DFT results

Formula & Symmetry & Theory & Remark & E$_{form}$ [eV per atom] & measured \\
\hline
rock salt LaN & - & r²SCANh & - & -1.5 & formation enthalpy = -1.56 eV/atom (298 K) \\
K3SmAs2S8 & C2/c & vdW-DF3-opt2 & - & -1.0 & - \\
alpha-Li$_3$N & - & r²SCAN & - & -0.4 & formation enthalpy = -164.6 kJ/mol, or -0.4265 eV/atom (298 K) \\
kyawthuite (BiSbO$_4$) & - & HSEsol & - & -1.4 & - \\
RuO2 & P42/mnm & vdW-DF3-opt2 & - & -1.2 & formation enthalpy = -305.1 kJ/mol (298 K, Kubaschewski thermochemical tables) \\
PbCrO$_4$ & P2$_1$/c & BEEF-vdW & - & -1.7 & formation enthalpy = -930.9 kJ/mol, or -1.608 eV/atom (298.15 K) \\
LuFe$_2$O$_4$ & R$\bar{3}$m & rVV10 & - & -2.2 & - \\
PbAlO(BO3) & Pnma & PBE+D3 & - & -2.4 & - \\
bismuth zinc oxyborate & Pba2 & HSE & - & -1.8 & - \\
Pb$_3$O$_4$ & P4$_2$/mbc & LAK & - & -1.2 & formation enthalpy = -718.4 kJ/mol (298.15 K) \\
Rb2CO3 & P21/c & rev-vdW-DF2 & - & -1.9 & formation enthalpy = -269.6 kcal/mol (298 K) \\
MgO & Fm-3m & r²SCAN0 & - & -3.0 & formation enthalpy = -143.84 kcal/mol (periclase) \\
alpha-MnS & Fm-3m & r²SCAN & - & -1.1 & formation enthalpy = -213.8 kJ/mol (alabandite, 298.15 K) \\
2H-WSe2 & P63/mmc & AM05 & it relaxed far from the starting structure & -0.6 & formation enthalpy = -190.2 kJ/mol (298.15 K, third-law evaluation of vapour pressures at 1173-1423 K, uncertainty 10 kJ/mol, Knudsen effusion) \\
rock salt AgCl & - & SCAN & - & -0.6 & formation enthalpy = -127.07 kJ/mol (298.15 K) \\
cubic perovskite KMnF$_3$ & Pm$\bar{3}$m & SCAN & - & -3.0 & - \\